First-principles data

4H-SiC, biaxially strained by +1.5% in the (0001) plane by r2SCAN meta-GGA → computed energy gap 2.54 eV [expt.: unstrained SiC (4H polytype, P63mc): band gap = 3.26 eV]